Computed values

formula & space group & measured & functional & formation energy [eV/atom] \\
\hline
Sb2Te2S & Pnma & - & r²SCAN+rVV10 & -0.15 \\
BiO4Te & Cc & - & DFT (PBEsol) & -1.20 \\
ThTi2O6 (thorium titanate) & C2/c & ThTi2O6 (C2/m): formation enthalpy = -3097 kJ/mol (298 K, oxide melt drop solution calorimetry) & r2SCAN meta-GGA & -3.63 \\
CuS3TiTl & Cmc2_1 & - & r²SCAN+rVV10 & -1.00 \\
Ga3Mg2Mn & R-3m & - & r2SCAN meta-GGA & -0.19 \\
Cu2S5Sr2Zr & C2/m & - & r2SCAN meta-GGA & -1.65 \\
W (tungsten) & Pm-3n & - & r2SCAN meta-GGA & 0.11 \\
In12O19Sr & P6_3/mmc & - & r2SCAN meta-GGA & -1.86 \\
C49 titanium disilicide & - & TiSi2 (orthorhombic, Fddd): formation enthalpy = -42.9 kcal/mol, or -0.62 eV/atom & DFT (PBEsol) & -0.67 \\
ordered Hf0.25Zr0.75 & P6_3/mmc & - & r2SCAN meta-GGA & 0.01 \\
Ga2InTe3 & C2/m & - & r²SCAN+rVV10 & -0.41 \\
TaMn3 & P3m1 & - & r2SCAN meta-GGA & -0.04 \\
Ba2Pd7 & R-3m & - & r2SCAN meta-GGA & -0.46 \\
AlCuGeS4 & I-4 & - & r²SCAN+D4 & -0.73 \\
Cd2SiO4 & Pnma & - & r2SCAN meta-GGA & -2.03 \\
RaSr2O3 & P-3m1 & - & r2SCAN meta-GGA & -2.78 \\
Mo5O8Sr & P2_1/c & - & r2SCAN meta-GGA & -2.17 \\
Ba3In4O9 & R32 & - & r²SCAN+rVV10 & -2.31 \\
CaSn2O3 & Pnma & - & HSE06+D3 & -1.91 \\
AlGaO3 & Pna2_1 & - & HSE06 hybrid DFT & -2.53 \\
As4CdPb2Zn & I-4 & - & r²SCAN+rVV10 & -0.06 \\
Cd2OSe & I-42d & - & r2SCAN meta-GGA & -0.93 \\
ErGePt & Pnma & - & r2SCAN meta-GGA & -1.25 \\
LiLuSTe & R3m & - & r2SCAN meta-GGA & -1.72 \\
HPd3Sn & Pm-3m & - & r2SCAN meta-GGA & -0.37 \\
LiP3Si2 & Cc & - & r²SCAN+rVV10 & -0.36 \\
C2HfTa3 & P3m1 & - & r2SCAN meta-GGA & -0.69 \\
O14Rb2Te2U3 & P-1 & - & r²SCAN+rVV10 & -2.58 \\
Cr3Rh7 & C2/m & - & r2SCAN meta-GGA & -0.14 \\
MgZn3S4 & P-43m & - & HSEsol & -1.11 \\
Hf4Ir3Mo & I4/mmm & - & r2SCAN meta-GGA & -0.89 \\
CCr2Si2Th & P4/mmm & - & r2SCAN meta-GGA & -0.45 \\